Calculated properties

C-type scandium oxide was studied in r2SCAN+rVV10, where its magnetic moment per atom equals 0.0 μB per atom. Within DFT (r2SCAN), FeB-type TiSi (Pnma) is found to have an atomic volume of 15 Å3/atom. Ta2CrB2 (P4/mbm) was studied in DFT (r2SCAN), where its atomic volume equals 11 Å3/atom. BeO (P42/mnm) was studied in r2SCAN, of the electrons alone, at long wavelengths, where its RI equals 1.696 and its optical anisotropy Δn equals 0.014. In experiments on BeO (bromellite, P63mc), the size of the birefringence is 0.015 (at 589 nm). In experiments on BeO (hexagonal, P63mc), the refractive index is 1.72 (at 589 nm). Within DFT-PBEsol, KAu2Si2 (I4/mmm) is found to have an average linear CTE at room temperature from full quasi-harmonic PBEsol calculations of 21.6 ppm/°C and a fraction of the positive thermal expansion canceled by negative-Grüneisen modes at room temperature (PBEsol) of 0.0 %. Within r2SCAN, for the best-conducting or the mean polarisation, MgGa3 (I4/mmm) is found to have a ħω_p of the lowest plasmon (most conductive polarisation or polarisation average) of 13.78 eV. ScTc3C (Pm-3m) was studied in DFT-PBEsol, where its magnetic moment per atom equals 0.2 μB per atom. aluminum oxybromide (Pmmn) was studied in r2SCAN+rVV10 with independent particles and G0W0's gap, where absorption reaches 1 per μm (remark: by direct transitions alone, 0.37 eV above the indirect gap), where its threshold energy hν for an absorption coefficient of 1 per micron equals 7.40 eV. NaLa2Si2Te2 (R-3m) was studied in DFT (r2SCAN), where its atomic volume equals 28 Å3/atom. Within DFT (r2SCAN), Ti2Co3Si (R-3m) is found to have a ρ of 6.89 g/cm^3, a signed distance to the hull of all other phases (positive above) of 108 meV per atom, a cohesive energy of the solid of 5.19 eV/atom and a DOS at E_F of 0.70 per eV per atom. Hg2SnBr6 (P-1) was studied in DFT (r2SCAN), where its ion-clamped dielectric constant equals 5.46. CsRb3Hg3 (P63/m) was studied in r2SCAN, for the best-conducting or the mean polarisation, where its ħω_p of the lowest plasmon (most conductive polarisation or polarisation average) equals 2.77 eV. Within DFT (r2SCAN), Tl2TeCl6 (Fm-3m) is found to have an atomic volume of 29 Å3/atom. Measurements on it find a volume of 28.68 Å³/atom (diffraction). potassium hexafluoroarsenate (R-3) was studied in r2SCAN+rVV10, where its ΔH_f equals -2.7 eV/atom. Within DFT-PBEsol, AcAl2Si2 (I4/mmm) is found to have an atomic volume of 20 Å3/atom. Within DFT (r2SCAN), Cs2HgF4 (I4/mmm) is found to have a pressure coefficient of the highest zone-center phonon frequency of 26.96 cm⁻¹ per GPa, a mode Grüneisen parameter of the highest-frequency zone-center phonon of 2.67, a pressure slope dν/dP of the highest-wavenumber Raman band of 4.71 cm⁻¹ per GPa, a smallest zone-centre mode Grüneisen parameter γ_i (ω > 50 cm⁻¹) of -0.26, a bulk modulus K under hydrostatic loading of 34 GPa and a highest Γ-point phonon frequency without LO–TO splitting of 342 cm^-1. Within DFT (r2SCAN), Cd2SBr2 (R-3m) is found to have an electron band mass of 0.40 mₑ. Within hybrid DFT (HSE06), cesium hexachlorocerate(IV) (Fm-3m) is found to have a calculated min. direct gap of 3.35 eV. Within r2SCAN+rVV10, La2RhIn (Fm-3m) is found to have a magnetic moment per atom of 0.0 μB per atom. CoGe (P-62m) was studied in DFT-PBEsol, where its ρ(300 K) equals 6 μΩ cm. In the lab, CoGe (phase not stated) shows a resistivity of 220 μΩ cm (300 K, approximate value, undoped). Within r2SCAN+rVV10, SiHBr (C2/m) is found to have an atomic volume of 22 Å3/atom. CuGe2P3 (Imm2) was studied in DFT (r2SCAN), where its ΔH_f equals -0.1 eV/atom. Pb2TiSnO6 (I4mm) was studied in DFT (r2SCAN), where its electron band mass equals 0.71 mₑ. Within DFT (r2SCAN), SrGaAl (P-6m2) is found to have an atomic volume of 27 Å3/atom.